Within r2SCAN+U, CH3CeO7S (space group P43) is found to have a volume of 11 Å³/atom. Measurements on CH3CeO7S (P43) find a volume of 11.09 Å³/atom (296 K, diffraction).